At the r2SCANh level, gillespite (FeBaSi4O10) shows a shear modulus of a randomly oriented polycrystal of 29.8 GPa, an orientation-averaged Young's modulus of 80.6 GPa, a Poisson's ratio of a randomly oriented polycrystal of 0.353, an elastic stiffness c11 of 174 GPa, an elastic stiffness c12 of 98.6 GPa and an elastic stiffness c13 of 61.4 GPa.

At the r2SCANh level, Sm2Mn3Sb4S12 (C2/m) (remark: 4f moments left out) shows a site-resolved spin magnetic moment of Mn of 4.33 μB.

According to DFT-PBEsol, wolframite-type manganese molybdate has a clamped-ion dielectric permittivity ε(∞) of 20.2.

According to r2SCANh, layered perovskite distrontium ruthenate has a site-resolved spin magnetic moment of Ru of 0.98 μB.

Measurements on GaS (P63/mmc) find a static permittivity of 8.63 (average over crystal directions). At the BLYP level, beta-gallium(II) sulfide (remark: it relaxed far from the starting structure) shows a static ε_r of 5.5.

At the DD-r2SCANH with spin-orbit coupling level, wurtzite-derived zinc silicon nitride (at the r²SCAN equilibrium geometry) shows a calculated minimum direct energy gap of 5.88 eV.

Measurements on BaCrO4 (Pnma) find a formation enthalpy of -342.2 kcal/mol, or -2.473 eV/atom (298 K). At the HSEsol level, BaCrO4 (Pnma) shows a ΔH_f of -2.32 eV per atom.

In the lab, KF (Fm-3m) shows a volume of 19.11 Å³/atom (diffraction). At the HSE06+D3 level, potassium fluoride (Fm-3m) shows a volume per atom of 18.3 Å³ per atom.

At the optB86b-vdW level, HgBaSe2 (Pmc2_1) shows a ΔH_f of -1.19 eV per atom.

When CeS (Fm-3m) is measured, the volume is 24.11 Å³/atom (diffraction). According to revPBE, cerium monosulfide (Fm-3m) has a volume per atom of 23.6 Å³ per atom.

In the lab, NaNiO2 (C2/m) shows a bulk modulus of 119.6 GPa (monoclinic Jahn-Teller distorted layered, 290 K, high-pressure neutron powder diffraction). At the AM05 level, O'3-NaNiO2 (C2/m) shows a compression modulus of 114 GPa.

Experimentally, Er2CdS4 (Fd-3m) has an optical gap of 1.8 eV (spinel, approximate, optical absorption). According to HSE06+D3, Er2CdS4 (Fd-3m) (remark: 4f levels left out) has a calculated minimum direct energy gap of 2.06 eV.

At the HSEsol level, InYBa2Se5 (Cmc2_1) shows a ΔH_f of -1.88 eV per atom.

Experiment gives AlPd (Pm-3m) a = 3.049 Å (CsCl type, phase stable above 1128 K). According to DFT-HSE06, B2 AlPd has a cell parameter a of 3.052 Å.

According to HSE06+D3, iron orthosilicate (Pnma) (remark: D3 may have made this false) has a calculated minimum direct energy gap of 3.14 eV.

In experiments on NiS (R3m), a = 9.616, c = 3.152 Å (millerite). According to DFT-r2SCAN, millerite (nickel(II) sulfide) has a cell parameter a of 9.580 Å and a lattice parameter c of 3.160 Å.

In the lab, CaZn2N2 (P-3m1) shows a band gap of 1.9 eV (crystalline CaZn2N2, powder, 300 K, optical absorption). According to G₀W₀@HSE06, CaZn2N2 (P-3m1) (on the r2SCAN structure) has a calculated band gap of 2.24 eV.

According to optB88-vdW, stibnite antimony sulfide has an elastic stiffness c33 of 49.2 GPa, an elastic stiffness c44 of 28.7 GPa and an elastic stiffness c66 of 6.3 GPa.

Measurements on CsF (Fm-3m) find a formation enthalpy of -553.4 kJ/mol (298.15 K, evaluated thermochemical data). At the r2SCAN0 level, rock-salt cesium fluoride (Fm-3m) shows a ΔH_f of -2.88 eV per atom.

Experimentally, Mo3Sb7 (Im-3m) has a = 9.569 Å (cubic Ir3Ge7-type, 300 K, powder X-ray diffraction). According to SCAN, Mo3Sb7 (Im-3m) has a cell parameter a of 9.560 Å.

Experimentally, TlAsS2 (P21/c) has a band gap of 2.25 eV (lorandite, single crystal, polarized optical spectroscopy). At the DFT (LDA) level, TlAsS2 (P2_1/c) shows a calculated band gap of 1.07 eV.

Experiment gives PdS2 (Pbca) a band gap of 0.7 eV. At the HISS level, orthorhombic PdS2 (Pbca) (on the r2SCAN+rVV10 structure) shows a calculated band gap of 1.39 eV.

At the DFT (LDA) level, spinel zinc cobaltite shows a highest Γ-point phonon frequency including LO-TO splitting of 720 cm⁻¹.

Experimentally, TaCl5 (C2/m) has a formation enthalpy of -859 kJ/mol (monoclinic, 298 K). According to MS2, tantalum pentachloride (C2/m) has a ΔH_f of -1.41 eV per atom.

At the DFT-r2SCAN level, C14 Cr2Ti shows a ΔH_f of 0.10 eV per atom.

Experimentally, NaH (Fm-3m) has a volume of 14.53 Å³/atom (diffraction). According to vdW-DF3-opt2, B1 sodium hydride has a volume per atom of 13.7 Å³ per atom.

As measured, YbP (Fm-3m) has a = 5.551 Å (diffraction). At the vdW-DF2 level, NaCl-type ytterbium phosphide shows a cell parameter a of 5.778 Å.

Experiment gives CeC2 (I4/mmm) a formation enthalpy of -97.1 kJ/mol, or -0.335 eV/atom (tetragonal, 298 K). At the revTPSS level, tetragonal CeC2 (I4/mmm) shows a ΔH_f of -0.25 eV per atom.

As measured, Nb3Al (Pm-3n) has a = 5.187 Å (A15, pressed powder fired in helium). At the revTPSS level, A15 triniobium aluminide (Pm-3n) shows a cell parameter a of 5.158 Å.

Experiment gives SmK3As2S8 (C2/c) a band gap of 2.2 eV (UV/vis/NIR spectroscopy). At the r2SCAN0 level, SmK3As2S8 (C2/c) (remark: 4f levels left out) shows a calculated band gap of 3.84 eV.

In experiments on Cs3Bi2Br9 (P-3m1), the optical gap is 2.84 eV (at the exciton peak, at room temperature, by spectroscopic ellipsometry, on a single crystal). According to DFT-HSE06, trigonal cesium bismuth bromide has a calculated band gap of 3.32 eV.

Experimentally, NiI2 (R-3m) has a formation enthalpy of -22.4 kcal/mol (298 K). According to r2SCANh, CdCl2-type nickel(II) iodide has a ΔH_f of -0.54 eV per atom.